formula & symmetry & case & theory & remark & calculated electronic band gap [eV] & lab value \\
\hline
PdTeO3 & P2_1/m & free-standing 2D crystal, 1L nanosheet & HISS+SOC & - & 3.67 & - \\
MnCsBr3(10-10) slab & P6_3/mmc & thickness t = 19.6 Å & HISS & not the ground state & 4.81 & - \\
Y8C4Bi(110) slab & C2/m & thickness t = 10.4 Å & HSE06 hybrid DFT & - & 0.00 & - \\
Rh4Ni & Immm & - & HSE06 hybrid DFT & - & 0.00 & - \\
InRh2Ta2(001) slab & I4/mmm & thickness t = 8.4 Å & DFT-LDA & - & 0.00 & - \\
Al2AgNi(110) slab & P4/mmm & thickness t = 10.2 Å & HSE06 hybrid DFT & - & 0.00 & - \\
Al2Y6N & Fm-3m & - & HSE06 hybrid DFT & - & 0.00 & - \\
HfTaPt2Si2 & Pmn21 & - & DFT (PBEsol) & - & 0.00 & - \\
gamma-Mg2GeO4 & - & - & HSE06 hybrid DFT & - & 5.30 & Mg2GeO4 (spinel, Fd-3m): optical gap 5.1 eV (film, spectroscopic ellipsometry) \\
Mg3PtAu2 & P4/mmm & (110) surface, 4.5 Å film & HSE12s & - & 0.00 & - \\
GaZnMn4C2(11-20) slab & P-6m2 & thickness t = 4.3 Å & BEEF-vdW & - & 0.00 & - \\
TlKCl4 & I4_1/a & - & PBEsol0 & - & 4.38 & - \\
NiRh8 & I4/mmm & - & HISS & - & 0.00 & - \\
Ag2SO3(001) slab & P2_1/c & thickness t = 14.1 Å & WC & - & 2.49 & bulk Ag2SO3 (P21/c): optical gap 3.31 eV (powder, UV-vis diffuse reflectance) \\
HfNbNiSi2 & C2/m & (010) surface, 7.6 Å film & HSE06 hybrid DFT & - & 0.00 & - \\
Cd2OSe(100) slab & Pnma & thickness t = 9.0 Å & HSE03 & - & 0.60 & - \\
Ni4Pt4CoFe(110) slab & P4mm & thickness t = 5.6 Å & HISS & - & 0.00 & - \\
RhPdZnGa & F-43m & (110) surface, 4.2 Å film & HSE06 hybrid DFT & - & 0.00 & - \\
InSe & R-3m & - & GW (G0W0@r2SCAN) & - & 1.33 & InSe (R3m): band gap 1.22 eV (modulated reflectance at room temperature) \\
MnPd2Al4 & C2/m & - & LAK & - & 0.00 & - \\
Pt2CoFe(100) slab & I4/mmm & thickness t = 5.7 Å & HSE06 hybrid DFT & - & 0.00 & - \\
SnPt2SrAs(010) slab & P2_1/m & thickness t = 6.7 Å & DFT (PBEsol) & - & 0.00 & - \\
BiAgSTe(100) slab & P4/nmm & thickness t = 4.7 Å & HSE06 hybrid DFT & - & 1.08 & - \\
Zn5La4Ca(110) slab & P4/mmm & thickness t = 10.4 Å & DFT (PBEsol) & - & 0.00 & - \\
PdIrSr4(001) slab & C2/c & thickness t = 6.4 Å & HSE06 hybrid DFT & - & 0.00 & - \\
Ti2Y2O5S2(101) slab & I4/mmm & thickness t = 7.4 Å & HSE06 hybrid DFT & - & 2.41 & bulk Ti2Y2O5S2 (I4/mmm): band gap 1.9 eV \\
Y6AsSe5 & C2/m & (010) surface, 6.0 Å film & HSE12s & - & 0.00 & - \\
Ga2In3P5(100) slab & Imm2 & thickness t = 8.0 Å & r2SCAN+D3(BJ)-ATM & - & 1.49 & - \\
SrCaAg & C2/m & (110) surface, 8.1 Å film & DFT (PBEsol) & - & 0.00 & - \\
LaRuCoB2 & I-4m2 & (100) surface, 11.3 Å film & HSE06 hybrid DFT & - & 0.00 & - \\
MoWLa2C3 & Cm & - & HSE06 hybrid DFT & - & 0.00 & - \\
Pd3NiTi4Hf4 & Pm & - & r2SCAN+rVV10 & - & 0.00 & - \\